Calculated properties

r2SCAN meta-GGA run on Ce-Ni-Os compound Ce2Ni3Os [R-3m] finished: volume = 16 Å³ per atom
r2SCAN meta-GGA run on Ca-Mg-Ir compound Ca4MgIr [C2/c] finished: volume = 31 Å³ per atom
r2SCAN meta-GGA run on Sc-Zr-Ti compound ScZr3Ti2 [P-62m] finished: volume = 22 Å³ per atom
r2SCAN meta-GGA run on Ba3Pd2Ge4 (barium palladium germanide) [C2/m] finished: volume = 27 Å³ per atom
r2SCAN meta-GGA run on BaAu5 [R32] finished: volume = 23 Å³ per atom; vs experiment: BaAu5 (P6/mmm): volume 21.23 Å³/atom (diffraction)
r2SCAN meta-GGA run on Ti-Pt-Zn compound TiPtZn [P-62m] finished: volume = 15 Å³ per atom
r2SCAN meta-GGA run on Ca2ZrRuO6 [P21/c] finished: volume = 12 Å³ per atom
r2SCAN meta-GGA run on Mn-Pd-Pt compound Mn3Pd2Pt3 [Cmmm] finished: volume = 15 Å³ per atom
r2SCAN+rVV10 run on Na2LiPuCl6 (sodium lithium plutonium chloride) [R3] finished: volume = 25 Å³ per atom
r2SCAN meta-GGA run on Mn-Fe compound MnFe [P-3m1] finished: volume = 13 Å³ per atom
r2SCAN meta-GGA run on TiWB2 [Pmc21] finished: volume = 10 Å³ per atom
r2SCAN+rVV10 run on Tl3La2ScS6 (thallium lanthanum scandium sulfide) [C2/m] finished: volume = 27 Å³ per atom